Calculated properties

rutile GeO2 (P42/mnm) / SevenNet-l3i5+D3(BJ) (machine-learned potential) / volume: 9.6 Å³/atom; vs lab value: volume 9.22 Å³/atom (diffraction)
AlSc2N3 (I4/mmm), uniaxial strain ∥ [110]: +1% / DFT (PBE) (remark: without LO-TO splitting) / top optical phonon: 702 cm-1
Sc5Ga2N7 (R-3m) / WC / energy of formation: -1.75 eV/atom
VAlS4 (I-4) / PET-OMat-S (machine-learned potential) / elastic constant C44: 12.61 GPa
Ag3SbTe4 (Pm-3m) / DFT (PBEsol) / energy of formation: 0.08 eV/atom
B1 InN / DFT (PBEsol) / energy of formation: 0.14 eV/atom; vs lab value: InN (wurtzite, P63mc): formation enthalpy -4.6 kcal/mol (298 K)
Sr2N (R-3m), on the lattice of Ba2N / DFT (PBE) / density of states within about 0.2 eV of the Fermi level: 0.310 states/eV per atom / mean Fermi velocity: 5.036 10⁵ m/s
In2GaAlO6 (P-6m2), +1% biaxial strain in the (0001) plane, other dimensions held / DFT (PBE) (remark: without LO-TO splitting) / top optical phonon: 682 cm-1
GaAlAsBi (Pmm2) / rSCAN / volume: 27.3 Å³/atom
YI3, nanosheet / LAK / ionization energy: 6.93 eV
V2Nb2TaN5 (R3m) / PET-OMAD-S (machine-learned potential) / elastic constant C44: 158.1 GPa / Poisson's ratio (Hill average): 0.323 / longitudinal speed of sound in a polycrystal: 7.048 km/s / transverse speed of sound in a polycrystal: 3.603 km/s / elastic Debye temperature: 562.9 K
NbTa3Se16I2 (F222) / PBE0@PBE (remark: doubtful: the step to a band edge, which was taken from another method's bands, may not hold here) / calculated band gap: 0.90 eV
MgI2 (R-3m), (0001) in-plane biaxial strain of -1.6% / PBE+D3(BJ) / volume: 32.8 Å³/atom; vs lab value: unstrained MgI2 (P-3m1): volume 34.18 Å³/atom (150 K, diffraction)
ordered Sc0.75Al0.25N (I4/mmm), (001) in-plane biaxial strain of -0.5% / PET-MAD-S 1.6 (machine-learned potential) / lowest optical phonon at the zone centre (negative if imaginary): 110.1 cm⁻¹
Ni2TiMg3 (Fd-3m) / DFT (PBE) / volume: 16.3 Å³/atom
HfSn3Se8 (I-42m), +1.5% biaxial strain in the (001) plane / PET-OMAD-S (machine-learned potential) / volume: 25.1 Å³/atom
Sb2Se3 (Pnma), uniaxial strain ∥ [001]: -1% / HSE06@PBE / calculated band gap: 1.16 eV; vs lab value: unstrained Sb2Se3 (orthorhombic, Pnma): band gap 1.2 eV (0 K, approximate)
B3 AlSb, (001) in-plane biaxial strain of -4.5% / DFT (PBE) / static permittivity: 13.0; vs lab value: unstrained AlSb (zincblende, F-43m): static permittivity 11
Ga3P2As (P3m1) / PBE+D3 / energy of formation: -0.44 eV/atom
Pb5SSe4 (R3m) / DFT-LDA / energy of formation: -0.30 eV/atom
GaAlAs2 (Pmc21) / r2SCAN meta-GGA / density: 4.485 g/cm³ / mean distance to the nearest neighbour: 2.452 Å / lattice constant a: 4.001 Å / lattice constant b: 6.924 Å / lattice constant c: 6.591 Å / mean distance from the As site to its 4 nearest neighbours: 2.457 Å
ordered Ga0.75In0.25N (P3m1) / HSE06@PBE / calculated smallest direct gap: 1.815 eV; vs lab value: Ga0.75In0.25N (alloy, P63mc): band gap 2.55 eV (film, 105 nm, 295 K, optical transmission)
HfSSe (P-3m1), at 2 gigapascals / rev-vdW-DF2 / shear modulus (Hill average): 33.13 GPa / Young's modulus (Hill average): 81.62 GPa / elastic constant C11: 137.6 GPa / elastic constant C12: 28.40 GPa / elastic constant C13: 19.77 GPa / elastic constant C33: 70.45 GPa
Sn2PbBaO6 (Cm) / MACE-MPA-0+D3(BJ) (machine-learned potential) (remark: without LO-TO splitting) / top optical phonon: 663 cm-1